Calculated properties

Ge1 N2 Zn1 [R-3m, no. 166]; PBEsol; calculated minimum vertical band gap 1.035 eV [observed: Ge1 N2 Zn1 (Pna21): band gap = 3.3 eV (approximate value)]
AlBN2 [P-4m2]; HSE06; calculated minimum vertical band gap 4.465 eV
Cl4 In2 Rb1 Tl1 [P2/m, no. 10]; HSE06; calculated minimum vertical band gap 2.918 eV
B1 Mg3 N3 [P6<sub>3</sub>/m, no. 176], at p = 3 GPa; HSE06; calculated minimum vertical band gap 3.908 eV
Al2GeSe [I-42d], +3% biaxial strain in the (001) plane; DD-RSH-CAM; calculated minimum vertical band gap 1.811 eV
Ag1 Cd1 La1 Sb2 [P3m1, no. 156], shear strain of +1.5% between the [11-20] and [1-100] directions; SCAN; calculated minimum vertical band gap 0.545 eV
Ag1 O2 Sc1 [P6<sub>3</sub>/mmc, no. 194]; PBEsol; calculated minimum vertical band gap 2.705 eV
Bi2S2Se [R3m]; M08-SO; calculated minimum vertical band gap 2.828 eV
Ag1 Ba2 Br6 Li1 [R3, no. 146]; vdW-DF; calculated minimum vertical band gap 3.239 eV
Föppl-structure LiO, uniaxially strained by -1% along [11-20]; DD-RSH-CAM; calculated minimum vertical band gap 6.982 eV [observed: unstrained LiO (P63/mmc): optical gap = 3.0 eV (powder, 295 K, UV/Vis diffuse reflectance)]
Be1 Ca1 S1 Se1 [P3m1, no. 156]; HSE06@PBE; calculated minimum vertical band gap 2.614 eV
Be3 S5 Se1 Zn3 [P3m1, no. 156]; r2SCAN; calculated minimum vertical band gap 2.854 eV
Be1 Cu1 P1 [R-3m, no. 166]; HSE06; calculated minimum vertical band gap 2.233 eV
Ga1 In1 O3 [Pcca, no. 54]; N12-SX; calculated minimum vertical band gap 3.362 eV [observed: Ga1 In1 O3 (β-Ga2O3 type, C2/m): band gap = 3.3 eV (approximate)]
Li2 O1 [Pnma, no. 62], (001) plane strained biaxially by -1.2%; HSE06; calculated minimum vertical band gap 7.672 eV
Ag1 Cl6 Cs2 Rh1 [P-3m1, no. 164], (10-10) in-plane biaxial strain of +2%, no out-of-plane cell relaxation; HSE06; calculated minimum vertical band gap 2.708 eV
half-Heusler TaIrGe, (110) plane strained biaxially by +2%; SCAN+rVV10; calculated minimum vertical band gap 1.582 eV
Be1 Cd4 Te6 Zn1 [Cm, no. 8]; GW (G₀W₀@r²SCAN); calculated minimum vertical band gap 2.184 eV
Mg1 N2 Zr1 [Pnma, no. 62], in the unit cell of MgTiN<sub>2</sub>; LDA; calculated minimum vertical band gap 1.194 eV
β-Al2TiO5 [Cmcm], +1.5% biaxial strain in the (100) plane, other dimensions held; vdW-DF-cx; calculated minimum vertical band gap 3.333 eV
Sr1 Te1 [P6<sub>3</sub>/mmc, no. 194], at p = 6 GPa; TASK; calculated minimum vertical band gap 3.033 eV [observed: Sr1 Te1 (Fm-3m) at ambient pressure: smallest direct gap = 3.6 eV (optical spectroscopy)]
Al2 C2 Ca1 [P-3m1, no. 164], at p = 2 GPa; HSE06; calculated minimum vertical band gap 2.799 eV
wurtz-stannite Ag<sub>2</sub>CdSiS<sub>4</sub>, (010) in-plane biaxial strain of +1.6%, no out-of-plane cell relaxation; B1WC; calculated minimum vertical band gap 2.048 eV [observed: unstrained Ag2CdSiS4 (Pmn21): band gap = 2.56 eV (powder, diffuse reflectance)]
Ba1 O3 Si1 [R-3m, no. 166], (11-20) plane strained biaxially by -1.2%; HSE12+SOC; calculated minimum vertical band gap 6.318 eV